Simulation summary

Formula  Space group  System  Theory  Result  experiment
FeMnB  No. 12  -  r2SCAN  maximum local moment m_max 2.55 Bohr magnetons; magnetization 0.00 T; absolute DOS spin polarization at E_F 0.00 %; energy of the lowest non-ferromagnetic order relative to the ferromagnetic state -5 meV per magnetic atom  -
Al2Pd2La  No. 129  (113) face  r2SCAN  specific surface energy 1.31 J/m²  -
Zn2PI  No. 122  -  r2SCAN  net spin moment 0.00 μB/atom  -
SnLiS2  No. 166  (11-20) face  r2SCAN+rVV10  E_vac − E_F 4.56 eV  -
Ni3MnGe2  No. 194  -  r2SCAN  shear modulus G 57 GPa; E-modulus 152 GPa  -
Ga6Fe6Y  No. 71  -  r2SCAN  maximum local moment m_max 2.47 Bohr magnetons; magnetization 0.83 T; absolute DOS spin polarization at E_F 46 %; energy of the lowest non-ferromagnetic order relative to the ferromagnetic state 8 meV per magnetic atom  Ga6Fe6Y (alloy, I4/mmm): ordered moment = 1.68 μB (for Fe, 15 K, neutron powder diffraction), saturation moment per atom = 0.6615 μB (magnetization)
Zn6Ni6Y  No. 71  (011) face, ISPIN = 1  r2SCAN  E_vac − E_F 4.40 eV  -
GaNaSi2O6 clinopyroxene  -  -  a learned potential, at 300 K with vibrations, on a structure that the potential relaxed and DFT didn't  vibrationally corrected equilibrium volume at 300 K (machine learning interatomic potential) 10.44 Å3/atom  volume = 10.40 Å³/atom (110 K, diffraction)
ZnCo2Zr2  No. 71  -  derived from VASP (r2SCAN) and from the RPA on formation and cohesion (on r2SCAN's orbitals)  absolute difference between the RPA and DFT formation energies 0.017 eV/atom  -
lithium gallium hydride (LiGaH4)  No. 63  -  HSE06  computed minimum vertical gap between the valence and conduction bands 6.29 eV  -
WGe2  I4/mmm  -  HSE06  computed VBM–CBM gap 0.00 eV  -
nickel orthosilicate (Ni2SiO4)  No. 227  -  r2SCAN  K_0 227 GPa  bulk modulus = 214 GPa (γ (spinel), 298 K, isothermal)
Ga4Mn3  No. 12  (001) face  r2SCAN  specific surface energy 1.17 J/m²  -
CaCu2O4  I41/a  -  HSE06  computed VBM–CBM gap 2.27 eV  -
Li2ScHP2O8  No. 4  (001) face  r2SCAN  specific surface energy 0.91 J/m²  -
Ba2CdAs2  Cmc21  -  HSE06+D3  mean atomic volume 30.8 Å3/atom  volume = 32.18 Å³/atom (150 K, diffraction)